{"compound": "Rb2TeO4", "space_group": "I4/mmm, tetragonal", "method": "r2SCAN", "lowest optical phonon frequency at Γ (imaginary shown as negative) [cm⁻¹]": 98.44, "⟨ε∞⟩": 3.420, "static refractive index n(0) averaged over directions": 1.849, "optical birefringence (extraordinary minus ordinary)": -0.149}
{"compound": "RbHgBiBr6", "space_group": "P312, trigonal", "method": "PBEsol", "average volume per atom [A^3/atom]": 38}
{"compound": "La2PtCu", "space_group": "Amm2, orthorhombic", "method": "HSE06", "bulk elastic modulus [GPa]": 63}
{"compound": "Mg2HgGe", "space_group": "Fm-3m, cubic", "method": "BLYP", "bulk elastic modulus [GPa]": 47}
{"compound": "In2AlGaS4", "space_group": "Cm, monoclinic", "system": "(010) biaxial strain, ε = +0.5%", "method": "r2SCAN", "remark": "without LO-TO splitting", "highest Γ-point phonon frequency [cm⁻¹]": 462}
{"compound": "SrRhSi", "space_group": "P4/nmm, tetragonal", "method": "SevenNet-0 (machine-learned potential)", "remark": "doubtful: it relaxed to a cell whose proportions differ from the given one's by over 8%; without LO-TO splitting", "highest Γ-point phonon frequency [cm⁻¹]": 303}
{"compound": "Al2SbAs", "space_group": "P4/mmm", "system": "+1.2% uniaxial strain along [110]", "method": "r²SCAN+SOC", "N(E) within ~0.2 eV of EF [states/eV per atom]": 0.475, "mean Fermi velocity ⟨vF⟩ [10⁵ m/s]": 6.153, "E_strained − E_unstrained [meV per atom]": 0.962, "axial stress under uniaxial loading (tensile positive) [GPa]": 1.343}
{"compound": "RuPdNi2Si8", "space_group": "P4/mmm, tetragonal", "method": "r2SCAN", "electron-phonon resistivity at 300 K [μΩ cm]": 17}
{"compound": "BaPtSn2", "space_group": "R-3m, rhombohedral", "method": "HSE06", "remark": "without LO-TO splitting", "highest Γ-point phonon frequency [cm⁻¹]": 150}
{"compound": "C54 TiSi2", "method": "r2SCAN", "average volume per atom [A^3/atom]": 14, "expt.": "volume = 14.14 Å³/atom (diffraction)"}
{"compound": "K4NiSb2S8", "space_group": "P-1, triclinic", "method": "r2SCAN", "computed bandgap [eV]": 1.3}
{"compound": "InGaAl2P4", "space_group": "P-42m, tetragonal", "system": "uniaxial [001] strain of +2.4%", "method": "DD-r²SCANH", "computed Eg (direct) [eV]": 2.281}
{"compound": "TiSi2O6", "space_group": "P-31m, trigonal", "method": "SevenNet-0 (machine-learned potential)", "E_f [eV atom⁻¹]": -2.8}
{"compound": "MgZn2Ga3", "space_group": "Cmmm, orthorhombic", "method": "PBEsol+D3(BJ)", "average volume per atom [A^3/atom]": 16}
{"compound": "In4AlPAs4", "space_group": "Imm2", "system": "at 4.5 GPa", "method": "PBEsol", "remark": "without LO-TO splitting", "highest Γ-point phonon frequency [cm⁻¹]": 366}
{"compound": "orthorhombic Cu2GeSe3", "system": "(010) biaxial strain, ε = -0.5%", "method": "r2SCAN", "maximum first-shell bond length around selenium [Å]": 2.499, "out-of-plane strain ε⊥ for the (010) orientation [%]": 0.371}